As measured, unstrained YN (Fm-3m) has a band gap of 1.5 eV.
Task: estimate the BEEF-vdW result for B1 yttrium nitride ((111) biaxial strain, ε = -1.5%).
Answer: theoretical bandgap energy 0.23 eV

Q: What does WC give for CoCuBi (space group F-43m)?
A: The cell volume per atom is 18.8 Å^3/atom.

Task: estimate the GGA-PBEsol result for Cs3Cl2Br (space group P-6m2) (uniaxial strain ε = -0.8% along [0001]).
Answer: unit-cell parameter a 4.800 angstrom, c-axis lattice parameter 12.76 angstrom, ρ_calc 3.585 g/cm^3, mean nearest-neighbour distance 3.474 angstrom, min. Br–1NN distance 3.558 angstrom and maximum first-shell bond length around bromine 3.558 angstrom

Q: What does GGA-PBEsol give for SrNiPdGeSi (space group Pma2)?
A: The enthalpy of formation is -0.66 eV atom⁻¹.

Task: estimate the HSE result for Hg4SnTe4Se (space group Cm).
Answer: enthalpy of formation -0.22 eV atom⁻¹

Task: estimate the SevenNet-0 (machine-learned potential) result for Sc2NbSbO8 (space group Cmmm) (lattice fixed to that of Sc2BiSbO8).
Answer: bulk elastic modulus 145 GPa

Q: What does GGA-PBEsol give for NbCo2Ir (space group Fm-3m)?
A: The enthalpy of formation is -0.01 eV atom⁻¹.

In the lab, C5H5Br2N (Pca21) at ambient pressure shows a volume of 13.59 Å³/atom (293 K, diffraction).
Q: What does r²SCAN+D3(BJ) give for C5H5Br2N (space group Pca21) (at 4.5 GPa)?
A: The cell volume per atom is 10.8 Å^3/atom.

Q: What does WC give for GdOH (space group R-3m) ((0001) biaxial strain, ε = +3%)?
A: The net magnetic moment μ is 2.33 Bohr magnetons per atom.

Q: What does GGA-PBEsol give for PdCrO4 (space group Cmmm) (up-up-down magnetic order)?
A: The cell volume per atom is 9.9 Å^3/atom.

Q: What does r²SCAN give for a free-standing 2D crystal of FeOCl (iron oxychloride) (remark: not the ground state)?
A: The mean nearest-neighbour distance is 2.118 angstrom, the height difference Δz between the highest and lowest atoms is 5.218 angstrom, the unit-cell parameter a is 3.276 angstrom, the b-axis lattice constant is 3.851 angstrom and the Fe-site bond length averaged over the 6 nearest neighbours is 2.147 angstrom.

Q: What does HSE give for Li2TaBiO6 (space group R3) (+3% shear strain between [0001] and [11-20])?
A: The theoretical bandgap energy is 2.93 eV.

Q: What does GGA-PBEsol give for BAl4P4As (space group I-4)?
A: The cell volume per atom is 18.8 Å^3/atom.

Q: What does vdW-DF3-opt2 give for SrAuAs (space group P63/mmc)?
A: The isotropic shear modulus μ (Hill approximation) is 34.83 GPa, the VRH Young's modulus is 87.80 GPa, the c11 is 143.2 GPa, the c12 is 62.26 GPa, the c13 is 26.19 GPa and the c33 is 76.12 GPa.

Task: estimate the SevenNet-0 (machine-learned potential) result for Hf2NbWC4 (space group C2/m).
Answer: cell volume per atom 11.7 Å^3/atom

Task: estimate the GGA-PBEsol result for Ir5Co (space group C2/m) (ferromagnetic alignment).
Answer: unit-cell parameter a 11.60 angstrom, b-axis lattice constant 2.690 angstrom, c-axis lattice parameter 5.348 angstrom, ρ_calc 20.86 g/cm^3 and mean nearest-neighbour distance 2.635 angstrom